Simulation summary

Crystal & Symmetry & observed & Method & Volume [Å³/atom] \\
\hline
wolframite TaInO$_4$ & No. 13 & volume 11.98 Å³/atom (diffraction) & SevenNet-0 (machine-learned potential) & 12.5 \\